DFT results

Crystal; Symmetry; System; measured; Functional; Result
M'-YTaO4; P2/c; +1% biaxial strain in the (010) plane; -; PET-OMat-S (machine-learned potential); "strain-induced change in total energy 2.540 meV atom⁻¹; half-trace of the in-plane stress tensor (compression negative) 3.173 GPa"
Ba2RuTaO6; P4/mmm; -; -; GGA-PBE; "cell parameter a 4.095 angstrom; unit cell dimension c 8.137 angstrom; theoretical density 7.941 g/cm^3; mean nearest-neighbour (NN) spacing 2.169 angstrom; shortest Ru nearest-neighbour distance 2.048 angstrom; maximum distance from Ru to its first-shell neighbors 2.096 angstrom"
MgZnO2; P3m1; -; MgZnO2 (alloy, P63mc): band gap 4.5 eV (film); GGA-PBEsol; theoretical direct band gap 1.697 eV
Cd2ZnTe3; I-4m2; -; -; DFT-LDA; atomic volume 31.3 A^3/atom
InGaSb2; P3m1; -; -; PET-OMat-S+D3(BJ) (machine-learned potential); bulk modulus 43 GPa
Mg5Sn2O7; C2/m; -; -; PBE+D3(BJ); atomic volume 12.5 A^3/atom
rock-salt calcium sulphide; -; -; volume 23.03 Å³/atom (diffraction); PET-OMAD-S (machine-learned potential); atomic volume 22.3 A^3/atom
Ta3Al; Pm-3n; using the W3Al cell parameters; -; GGA-PBEsol; softest optical mode frequency at q = 0 (negative if unstable) -72.52 cm^-1